Simulation summary

[GGA-PBEsol] beta-MoGe₂ in I4/mmm, -1% biaxial strain in the (001) plane: perpendicular strain ε_⊥ along the (001) normal = 0.505 %
[PBE+D3(BJ)] cadmium gallium tin oxide (Cd₃Ga₂SnO₈) in Cm, +1% biaxial strain in the (100) plane (remark: doubtful): hole eff. mass (directional harmonic avg.) = 3.802 m₀
[GFN1-xTB (tight binding)] indium phosphide (InP), -0.75% uniaxial strain along [110]: strain energy per atom = 0.330 meV per atom, uniaxial stress (tension positive) = -0.542 GPa
[GGA-PBEsol] vacancy-ordered double perovskite Cs₂SnCl₆ in Fm-3m, -1.5% biaxial strain in the (001) plane: calculated bandgap = 2.49 eV; vs observed: unstrained Cs2SnCl6 (Fm-3m): optical gap 4.39 eV (powder, UV-vis absorption edge)